We ran HSE06@PBE on Ga2AlSb3 [I-4m2, No. 119] and found that its calculated band gap E_g is 0.70 eV. We ran PBE on In2O3 [Pbcn] and found that its calculated band gap E_g is 0.99 eV. Experiment gives In2O3 (cubic bixbyite, Ia-3) a band gap of 2.9 eV.